{"compound": "half-Heusler BiCoHf", "method": "GW (G0W0 from r²SCAN)", "computed Eg^dir [eV]": 1.730}
{"compound": "ordered Ba0.75Sr0.25O", "space_group": "#221", "method": "ωB97X", "computed Eg^dir [eV]": 8.390}
{"compound": "S2Si", "space_group": "#9", "method": "optB88-vdW", "computed Eg^dir [eV]": 2.532}
{"compound": "Ta3NbN4O4", "space_group": "P1", "method": "LDA", "computed Eg^dir [eV]": 1.915}
{"compound": "CuLiSb2Sr2", "space_group": "#187", "method": "LDA", "remark": "doubtful: the result may owe much to the strain of another method's geometry", "computed Eg^dir [eV]": 0.553}
{"compound": "Na2PSe4Tl", "space_group": "#121", "method": "DD-RSH-CAM", "computed Eg^dir [eV]": 3.286}
{"compound": "Al5InN6", "space_group": "#157", "system": "on the lattice of GaAl5N6", "method": "r²SCAN", "computed Eg^dir [eV]": 3.995}
{"compound": "SrMg5P4", "space_group": "P-3m1", "method": "DD-PBE0", "computed Eg^dir [eV]": 2.634}
{"compound": "Ba3O9SrTa2", "space_group": "#164", "system": "-1% biaxial strain in the (0001) plane", "method": "HSE06", "computed Eg^dir [eV]": 5.076}
{"compound": "ordered Sn0.25Ge0.75S", "space_group": "#6", "system": "+2.4% biaxial strain in the (001) plane", "method": "HSE06", "computed Eg^dir [eV]": 1.933, "expt.": "Sn0.25Ge0.75S (Pnma): smallest direct gap = 1.43 eV (nanostructure, diffuse reflectance)"}
{"compound": "ordered Ge0.5Si0.5O2", "space_group": "#109", "system": "+2% uniaxial strain along [110], other dimensions held", "method": "evGW@r²SCAN", "computed Eg^dir [eV]": 6.444}
{"compound": "Li7O6Ta", "space_group": "#146", "system": "+2.4% uniaxial strain along [0001], other dimensions held", "method": "QSGW", "computed Eg^dir [eV]": 8.342}
{"compound": "In2RbSe4Tl", "space_group": "#187", "system": "+1% biaxial strain in the (10-10) plane", "method": "HSE06", "computed Eg^dir [eV]": 1.702}
{"compound": "wurtzite InP", "space_group": "#186", "system": "-1.6% biaxial strain in the (11-20) plane", "method": "HSE06", "computed Eg^dir [eV]": 1.540, "expt.": "InP (P63mc): band gap = 1.42 eV (nanostructure, 300 K, photoluminescence)"}
{"compound": "Ca2AlSbO6", "space_group": "C2/m", "method": "BLYP", "computed Eg^dir [eV]": 3.439}
{"compound": "Zn2SSe", "space_group": "P-4m2", "method": "rSCAN", "computed Eg^dir [eV]": 2.159}
{"compound": "CuKMgS2", "space_group": "#13", "system": "+1.5% shear strain between [001] and [010]", "method": "r²SCAN+D3(BJ)-ATM", "computed Eg^dir [eV]": 2.802}
{"compound": "Cs2Li3NaRb2S4", "space_group": "#42", "method": "HSE06", "computed Eg^dir [eV]": 3.728}
{"compound": "B1 OZn", "method": "LDA", "computed Eg^dir [eV]": 2.266, "expt.": "OZn (P63mc): band gap = 3.37 eV (powder, 10 K, photoluminescence)"}
{"compound": "WSTe", "space_group": "P-6m2", "method": "rVV10", "remark": "doubtful: the gap is so narrow that the bands may be crossed or inverted", "computed Eg^dir [eV]": 0.042}
{"compound": "CaFe2S4", "space_group": "#87", "method": "evGW0@r²SCAN", "computed Eg^dir [eV]": 3.579}
{"compound": "ordered Ca0.8Ba0.2Te", "space_group": "#139", "method": "HSE06", "computed Eg^dir [eV]": 2.215}
{"compound": "Br2Cs2K2O", "space_group": "#139", "system": "on the lattice of Cs2K2OI2", "method": "vdW-DF-C09", "computed Eg^dir [eV]": 1.302}
{"compound": "F6In2Ti", "space_group": "#12", "system": "+1.5% shear strain between [001] and [010]", "method": "PBEsol", "remark": "doubtful", "computed Eg^dir [eV]": 1.696}